crystal	symmetry	system	functional	remark	net moment [μB per atom]	measured
pyrochlore Lu2V2O7	Fd-3m, No. 227	-	r²SCAN	-	0.18	net moment = 0.176 μB/atom (at 5 K, by magnetisation measurements, on a polycrystal)
MnHfSi	P63/mmc	on the lattice of BeHfSi	WC	-	0.00	-
trigonal CdMn3Se4	P-3m1, No. 164	at a pressure of 1.5 GPa	GGA-PBE	-	0.62	-
rhombohedral TiTa2NbCo8	R3m, No. 160	+1.6% strain along the [0001] axis, no transverse cell relaxation	GGA-PBEsol	-	0.16	-
orthorhombic CsTi3VO9	Pmn21, No. 31	-	PBE+U	-	0.00	-
orthorhombic FeCoNi2	Pmm2, No. 25	(010) biaxial strain, ε = +1.6%	GGA-PBEsol	-	1.39	-
La2TiCoO6	Fm-3m	at 16 GPa	GGA-PBEsol	-	0.10	-
VPt2Se4Te2	P-3m1	at 6 GPa	vdW-DF-cx	-	0.17	-
Nb3Cr2N5	C2/m	-	GGA-PBE	-	0.51	-
tetragonal Cr2HF	P-4m2, No. 115	-	GGA-PBEsol	not the ground state	1.37	-
Mn2CoNi	P4/mmm	+3.6% shear strain between [100] and [001]	LDA	-	2.10	-
D03 Mn3Ga	-	-	GGA-PBE	-	0.01	Mn3Ga (cubic D0_3, Fm-3m): saturation moment per atom = 0.133 μB (film, 300 K, on V-buffered MgO, possible atomic disorder)
cubic La2RuAlO6	Fm-3m, No. 225	-	LDA	-	0.04	-
rhombohedral TiRuFe2O6	R3, No. 146	-	PBE+U	-	0.00	-
tetragonal CePtGa3	I-4m2, No. 119	-	WC	-	0.09	-
cubic PbVO3	-	ferromagnetic configuration	revPBE	-	0.09	-